Computed values

Calculations on AlGaCu2SeS3 in No. 1 with PBEsol yield a volume of 18.9 Å³ per atom.
Calculations on Ni2Zr2GeSi in No. 99 with PBEsol yield a volume of 15.1 Å³ per atom.
Calculations on In2S2Se in No. 44 with r²SCAN yield a volume of 27.8 Å³ per atom.
With LDA, we obtain for calcium fluorotitanate (CaTiF6) in No. 12 a volume of 16.6 Å³ per atom. Measurements on CaTiF6 (R-3m) find a volume of 16.99 Å³/atom (diffraction).
Calculations on FeVF6 in No. 148 with PET-OMat-S (machine-learned potential) yield a volume of 13.7 Å³ per atom.
Calculations on Cu2P in No. 225 with SG4 yield a volume of 13.2 Å³ per atom.
Calculations on YSc3In2N6 in P3m1 (+1.5% biaxial strain in the (10-10) plane) with r²SCAN-L yield a volume of 12.6 Å³ per atom.
Calculations on ZrW2S5Se in Cm with rVV10 yield a volume of 20.7 Å³ per atom.
Calculations on ordered Sn0.75Ge0.25S2 in No. 1 with PET-MAD-S 1.6 (machine-learned potential) yield a volume of 28.2 Å³ per atom.
Calculations on strontium aluminum niobate (Sr2AlNbO6) in No. 87 with PBEsol yield a volume of 11.7 Å³ per atom.
Calculations on CuV2ZrN in No. 123 with HSE06 yield a volume of 13.3 Å³ per atom.
With r²SCAN, we obtain for BiCuO4 in Cmmm (+1% biaxial strain in the (001) plane) a volume of 11.8 Å³ per atom.
With BEEF-vdW, we obtain for Cd3Mg3S4Se2 in No. 99 a volume of 20.7 Å³ per atom.
With r²SCAN, we obtain for NiRu2Nb in No. 123 a volume of 13.7 Å³ per atom.
With r²SCAN, we obtain for NaHSe in R3m a volume of 19.3 Å³ per atom.
With PET-MAD-S 1.6 (machine-learned potential), we obtain for caesium hexachloroniobate(V) (CsNbCl6) in No. 148 (at p = 8 GPa) a volume of 22.7 Å³ per atom.